CsCrUO6 (P21/c): theory against experiment

Volume
- calculated, r2SCAN+U: 17.43 Å³/atom
- lab: 17.05 Å³/atom (293 K, diffraction)